SrCuSi3 (I4mm), As substituting for Si (5-fold site), 1 in 27 / PBEsol / mean density of states in a window of roughly ±0.4 eV centred on E_F 0.237 states/eV per atom
Zr2Ti2Se5Te3 (P1), neutral Ti vacancy, 36-atom cell / rVV10 / mean density of states in a window of roughly ±0.4 eV centred on E_F 0.371 states/eV per atom
Sc-Zr-Rh-Zn compound ScZr2Rh4Zn (R-3m) / HSE06 / mean density of states in a window of roughly ±0.4 eV centred on E_F 0.418 states/eV per atom
NiAuTe4 (nickel gold telluride) (P2/m), neutral H in an interstitial position (H_i), cell size N_atoms = 24 / PBEsol / mean density of states in a window of roughly ±0.4 eV centred on E_F 0.525 states/eV per atom
Hf-Rh-Cu-Al compound Hf3RhCu2Al3 (P31m), Ga substituting for Al (Ga_Al), sublattice concentration 1/9 / r2SCAN / mean density of states in a window of roughly ±0.4 eV centred on E_F 0.575 states/eV per atom
rock-salt CrN (Fm-3m) / HISS (remark: not the ground state) / mean density of states in a window of roughly ±0.4 eV centred on E_F 0.002 states/eV per atom / maximum local spin moment 2.678 μB; vs expt.: ordered moment = 2.4 μB (for Cr, in the orthorhombic phase below the Néel point, by neutron diffraction)
hexagonal ditantalum nitride (P-31m), Cd substituting for Ta (Cd_Ta), sublattice concentration 1/18 / HLE17 / mean density of states in a window of roughly ±0.4 eV centred on E_F 0.382 states/eV per atom
La-Zn-Ga-Sn compound La2Zn4Ga3Sn (C222), Sr substituting for La (Sr_La), sublattice concentration 1/6 / SOGGA / mean density of states in a window of roughly ±0.4 eV centred on E_F 0.301 states/eV per atom
IrCo3Si2 (iridium cobalt silicide) (Pmc21) / SOGGA / mean density of states in a window of roughly ±0.4 eV centred on E_F 0.898 states/eV per atom / spin polarization near the Fermi level -16.45 % / maximum local spin moment 0.844 μB
Ti-Ta-Nb compound Ti2Ta4Nb (P-1), neutral Ta-on-Nb antisite (Ta_Nb), cell size N_atoms = 35 / r2SCAN / mean density of states in a window of roughly ±0.4 eV centred on E_F 1.319 states/eV per atom
Co6Hf2ZrSi6 (C2/m), neutral Zr-on-Hf antisite, 30-atom cell / AM05 / mean density of states in a window of roughly ±0.4 eV centred on E_F 0.577 states/eV per atom
Mo-Pt-Ni compound Mo6PtNi (P4/mmm), vanadium substituting for Mo (next to 8 Mo and 4 Ni), sublattice concentration 1/24 / SG4 / mean density of states in a window of roughly ±0.4 eV centred on E_F 0.943 states/eV per atom
Ti-Al compound TiAl7 (P2/m), neutral Al-on-Ti antisite (Al_Ti), cell size N_atoms = 32 / r2SCAN / mean density of states in a window of roughly ±0.4 eV centred on E_F 0.425 states/eV per atom
Ti2Mo3Si4 (titanium molybdenum silicide) (P21/c) / LDA / mean density of states in a window of roughly ±0.4 eV centred on E_F 0.718 states/eV per atom
Pd-Cu compound Pd3Cu2 (C2/m) / PBEsol / mean density of states in a window of roughly ±0.4 eV centred on E_F 0.917 states/eV per atom
TiCoSi (titanium cobalt silicide) (P-62m), Mg substituting for Ti (Mg_Ti), Mg doping level: 16.7% / HSE06 / mean density of states in a window of roughly ±0.4 eV centred on E_F 0.297 states/eV per atom
Y-Au-Cu-Ga compound Y2AuCu4Ga3 (P-4m2), neutral missing Ga atom (v_Ga) (5-fold site), cell size N_atoms = 30 / BEEF-vdW / mean density of states in a window of roughly ±0.4 eV centred on E_F 0.550 states/eV per atom
Ta-W compound Ta3W5 (R32) / MS-B86bl / mean density of states in a window of roughly ±0.4 eV centred on E_F 0.743 states/eV per atom / ΔE_mix vs. Pm-3n W and Pm-3n Ta -41.95 meV per atom
Na5Li3 (Im-3m) / PBEsol / mean density of states in a window of roughly ±0.4 eV centred on E_F 0.457 states/eV per atom / highest Γ-point phonon frequency of the simulation cell 200.6 1/cm / ΔE_mix vs. Im-3m Na and Im-3m Li 44.56 meV per atom
CoPtNi2 (P4/mmm) / MS1 / mean density of states in a window of roughly ±0.4 eV centred on E_F 1.096 states/eV per atom / spin polarization near the Fermi level -70.65 % / maximum local spin moment 2.056 μB
Au-Sn compound AuSn3 (C2), neutral missing Au atom (v_Au) (site 3 of 3), cell size N_atoms = 32 / PBEsol / mean density of states in a window of roughly ±0.4 eV centred on E_F 0.451 states/eV per atom
La-Ga compound LaGa2 (Fd-3m), Pb substituting for Ga (Pb_Ga), Pb doping level: 6.25% / PBEsol / mean density of states in a window of roughly ±0.4 eV centred on E_F 0.618 states/eV per atom
Rh-Ni-Al compound Rh2NiAl (P4/mmm) / MVS (remark: doubtful: the average over energy may be far from the value at the Fermi level itself, and can even change the other way) / mean density of states in a window of roughly ±0.4 eV centred on E_F 0.997 states/eV per atom
La-Rh-Pt compound LaRh2Pt3 (Cmmm) / HSE06 / mean density of states in a window of roughly ±0.4 eV centred on E_F 0.529 states/eV per atom
Ti4O5 (titanium oxide) (I4/m) / WC / mean density of states in a window of roughly ±0.4 eV centred on E_F 0.497 states/eV per atom
WMoIrRh (Pmmm) / r2SCAN / mean density of states in a window of roughly ±0.4 eV centred on E_F 0.515 states/eV per atom
AlAs3In4N2 (Cm), Sn substituting for In (Sn_In) (next to 4 As), sublattice concentration 1/12 / r2SCAN / mean density of states in a window of roughly ±0.4 eV centred on E_F 0.095 states/eV per atom
CaRuCoSi2 (calcium ruthenium cobalt silicide) (I-4m2), neutral missing Ca atom (v_Ca), cell size N_atoms = 25 / HSE06 / mean density of states in a window of roughly ±0.4 eV centred on E_F 0.349 states/eV per atom
ordered Ca4As2.5P0.5 (I-4) / HISS / mean density of states in a window of roughly ±0.4 eV centred on E_F 0.547 states/eV per atom
Nb-Rh compound Nb7Rh (R-3m), neutral missing Rh atom (v_Rh), cell size N_atoms = 32 / HSEsol / mean density of states in a window of roughly ±0.4 eV centred on E_F 0.775 states/eV per atom
delta-molybdenum mononitride (P63mc), Ge substituting for Mo (Ge_Mo) (site 1 of 2), sublattice concentration 1/16 / LDA / mean density of states in a window of roughly ±0.4 eV centred on E_F 0.458 states/eV per atom
Ti9VSi6 (titanium vanadium silicide) (P312) / r2SCAN / mean density of states in a window of roughly ±0.4 eV centred on E_F 0.625 states/eV per atom